Ga2AsSb (space group R3m), +4.5% uniaxial strain along [0001] / GGA-PBE / density of states within about 0.2 eV of the Fermi level 0.038 states/eV per atom
In (space group Fm-3m) / SevenNet-0 (machine-learned potential) / volume 27.7 Å³/atom [expt.: In (I4/mmm): volume = 26.02 Å³/atom (diffraction)]
Ta₃WN₄ (space group Imm2), +2% biaxial strain parallel to (010) / r²SCAN / volume 11.0 Å³/atom
body-centered cubic Na / TPSS (remark: doubtful: the cell isn't fully relaxed) / density of states within about 0.2 eV of the Fermi level 0.479 states/eV per atom / mean Fermi velocity 10.38 10⁵ m/s